Simulation summary

[optB88-vdW] ordered CdS0.5Se0.5 (P3m1, no. 156), gallium substituting for cadmium (next to 1 S and 3 Se), on 1 of 16 sublattice sites: calculated maximum bandgap in the neighbourhood of the Fermi energy = 0.479 eV, calculated occupied-unoccupied gap = 0.000 eV
[LDA] (100) IrSbS surface (Pmn21, no. 31), 11.5 Å slab: vacuum work function = 5.3 eV
[PBE] (010) Ti5VC6 surface (C2/m, no. 12), 4.5 Å slab (remark: doubtful: it includes the strain energy of another functional's geometry): surface energy γ = 3.7 J m⁻²
[PBE0] CdZnSSe (P3m1): calculated maximum bandgap in the neighbourhood of the Fermi energy = 2.409 eV, calculated occupied-unoccupied gap = 2.409 eV; vs measured: Cd0.5Zn0.5S0.5Se0.5 (wurtzite, P63mc): band gap = 2.45 eV (film, 300 K, optical transmission)